DFT results

Cu16Mo8O31S [P1] was studied in r2SCANh, where its calculated electronic band gap Eg with SOC included equals 1.94 eV, its density ρ equals 4.73 g/cm³ and its E_hull (compound itself excluded from the hull) equals 62 meV per atom.
YGeO [P4/nmm] was studied in DFT (r2SCAN), where its modulus of elasticity in shear equals 25 GPa and its Young's modulus of elasticity equals 67 GPa.
The (001) face of ordered Zr0.2Ti0.8C [I4/m] was studied in DFT (r2SCAN) (remark: on (001), next to C and Ti), where its r2SCAN H2(g) dissociative chemisorption barrier equals 0.54 eV, its Ea(H2* dissociation, r2SCAN) equals 0.68 eV and its DFT-r2SCAN transition-state energy for bond cleavage in H2 equals 0.54 eV.
Ba15MnO4F24 [Cm] was studied in PBE0 (remark: the magnetic order is undecided), where its largest atomic magnetic moment equals 4.07 μB and its magnetisation μ0M equals 0.06 T.
AgMgInSe3 [Cm] was studied in r2SCAN+rVV10, where its density ρ equals 4.94 g/cm³, its E_hull (compound itself excluded from the hull) equals 26 meV per atom and its atomisation energy per atom equals 3.42 eV/atom.
Within hybrid DFT (HSE06), orthorhombic lanthanum scandate is found to have a calculated minimum direct band gap of 5.85 eV and a calculated electronic band gap Eg with SOC included of 5.82 eV. Experiment gives it a band gap of 6.0 eV (onset of optical conductivity).
ordered ZnSe0.25S0.75 [P-43m] was studied in hybrid DFT (HSE06), where its calculated band gap equals 3.04 eV.
MgZnTi2O6 [R3] was studied in r2SCAN+U, scaled to measurement, where its photoluminescence (PL) emission energy of divalent manganese from r2SCAN with a Hubbard U correction equals 1.71 eV.
Within r2SCAN+rVV10, the (001) surface of Zr4TaN4 [I4/m] is found to have a WF of 3.01 eV.
Within DFT (r2SCAN), YAgGe [P-62m] is found to have an elongation of the equilibrium crystal shape of 1, a Wulff shape flatness of 1.06, a weighted surface energy γ̄ (Wulff shape) of 1.266 J/m^2, a formation energy of a 5 nm nanoparticle of -0.514 eV/atom and a particle sphericity from the Wulff construction of 0.95.
Ag16In15AsSe16S16 [C2] was studied in HSEsol, where its density ρ equals 5.42 g/cm³ and its E_hull (compound itself excluded from the hull) equals 20 meV per atom.
Within r2SCAN+rVV10, Dy3SnSe2 [Immm] (remark: 4f moments left out) is found to have a net magnetic moment μ of 0.00 μ_B/atom.
Co5Te4O11Cl4 [P-1] was studied in r2SCAN+U+rVV10, where its sliding energy barrier equals 5.10 meV Å⁻².
Sm8Pd7SnSb16 [I-4m2] (spin polarisation off) was studied in DFT (r2SCAN), where its heat of formation equals -0.88 eV/atom.
MgZr3 [Pm-3m] was studied in r2SCAN+rVV10, where its modulus of elasticity in shear equals 43 GPa and its Young's modulus of elasticity equals 109 GPa.
Within r2SCAN+rVV10, HgSnAs2 [I-42d] (face: (1 0 2)) is found to have a weighted surface energy γ̄ (Wulff shape) of 0.57 J/m^2, a largest {hkl} Wulff area fraction of 42 %, a Wulff shape flatness of 1, an elongation of the equilibrium crystal shape of 1.03, a particle sphericity from the Wulff construction of 0.96 and a formation energy of a 5 nm nanoparticle of 0.091 eV/atom.